Calculated properties

1. L12 TiAl3 [Pm-3m]: optB88-vdW computed E_g 0.00 eV; vs experiment: TiAl3 (phase not stated): band gap 0 eV (metallic, no gap)
2. CaLaAgSeTe₂ [#63], on the lattice of SrLaAgSeTe2: HISS+SOC computed E_g 1.71 eV
3. SnP [#8]: r2SCAN meta-GGA computed E_g 0.00 eV
4. TaNbTiN₃ [#38], on the lattice of TaNbVN3: HSEsol computed E_g 0.00 eV
5. β-oxalic acid (C₂H₂O₄): HSE06+D3(BJ) computed E_g 5.06 eV
6. W₂IrCu [#139]: vdW-DF-cx computed E_g 0.00 eV
7. CaIn₄BiSb [#8]: HSE12 (remark: doubtful: it relaxed to a cell whose proportions differ from the given one's by over 8%) computed E_g 0.00 eV
8. MgZn2O3 [I-4m2]: HSE06 hybrid DFT computed E_g 3.04 eV; vs experiment: MgZn2O3 (alloy, P63mc): band gap 3.99 eV (film, optical transmission)
9. BaTiAs2S8 [P-3]: GLLB-SC computed E_g 1.35 eV
10. BeCdO₂ [#31]: r2SCAN+D3(BJ) computed E_g 1.74 eV
11. MgCN₂ [#12]: r2SCAN50 computed E_g 8.04 eV
12. ordered InAlTe₁.₅S₁.₅ [#8]: DD-RSH-CAM computed E_g 1.20 eV
13. CaMgBiCl [#166]: HSE06+D3 computed E_g 1.94 eV
14. Mn2FeIn [F-43m]: HSE06 hybrid DFT (remark: not the ground state) computed E_g 0.00 eV
15. Ru₇Pt [#42]: HSE06 hybrid DFT computed E_g 0.00 eV
16. K2Na2TiTe4 [C222]: HISS computed E_g 2.42 eV